[HSE06] ScNiAl2 (space group Cmcm, orthorhombic): calculated band gap = 0.0 eV
[HSE06] Cd2Hg2SSe3 (space group P3m1), (11-20) surface, 10.7 Å film: calculated band gap = 1.7 eV
[LDA] chalcopyrite CdGeAs2 (space group I-42d, tetragonal), Zr incorporated on the Cd sublattice, sublattice concentration 1/8 (remark: doubtful: the moment doesn't fit the electron count, so bands are partly filled on this k-mesh): net spin moment of the cell = 0.584 μB, largest spin moment on one atom = 0.170 μB
[r2SCAN] SrVAlS4 (space group P4/nbm): shear modulus (Hill average) = 19.12 GPa, Young's modulus (Hill average) = 49.05 GPa, elastic constant C11 = 59.93 GPa, elastic constant C12 = 20.86 GPa, elastic constant C13 = 18.97 GPa, elastic constant C33 = 111.8 GPa
[r2SCAN] LaTi2Rh2 (space group I4/mmm), (100) surface, 6.4 Å film: mean distance to the nearest neighbour = 2.578 Å, distance between the film's outermost nuclei = 4.161 Å, shortest distance between two atoms = 2.366 Å
[LDA] Mg2CdSn3O6 (space group Cm, monoclinic), neutral Mg monovacancy (site 2 of 2), cell size N_atoms = 48: calculated widest gap near the Fermi level = 1.312 eV, calculated gap between filled and empty levels = 0.000 eV
[r2SCAN] LaRhIn2 (space group Cmcm, orthorhombic): lattice constant a = 4.581 Å, lattice constant b = 10.15 Å, lattice constant c = 7.987 Å; vs lab value: a = 4.482 Å (polycrystal, X-ray diffraction, on the paper's own axes)
[r2SCAN+D3(BJ)] Ti (space group P6/mmm, hexagonal), Zr on a lattice site (14-fold site), sublattice concentration 1/36: density of states within about 0.4 eV of the Fermi level = 1.013 states/eV per atom
[HSE06] K2SrBe2F8 (space group R-3m, rhombohedral): lattice constant a = 5.437 Å, lattice constant c = 20.57 Å
[r2SCAN] NbPtGe(001) surface (space group Pnma, orthorhombic), film 11.2 angstroms in thickness: density of states within about 0.2 eV of the Fermi level = 0.587 states/eV per atom
[PET-OMAD-S (machine-learned potential)] SrAgIn (space group P-62m, hexagonal): shear modulus (Hill average) = 17.29 GPa, Young's modulus (Hill average) = 45.75 GPa, elastic constant C11 = 64.05 GPa, elastic constant C12 = 27.05 GPa, elastic constant C13 = 38.64 GPa, elastic constant C33 = 50.89 GPa
[HISS] PdNi4, (110) film, about 9 Å thick ({100} on the underlying cubic axes), with Au for the outermost Pd: calculated band gap = 0.0 eV
[PBEsol] Sc3PtC (space group Imma, orthorhombic), neutral Sc antisite on the Pt site, cell size N_atoms = 30: density of states within about 0.4 eV of the Fermi level = 0.860 states/eV per atom
[r2SCAN] CoCu4Al5 (space group C2/m), (100) surface, 5.0 Å film: work function = 3.9 eV
[LDA] D019 Co3Pt: calculated band gap = 0.0 eV
[r2SCAN] Ti8Ta2C5 (space group P-1, triclinic), neutral Ti monovacancy (site 2 of 4), cell size N_atoms = 30: density of states within about 0.4 eV of the Fermi level = 0.616 states/eV per atom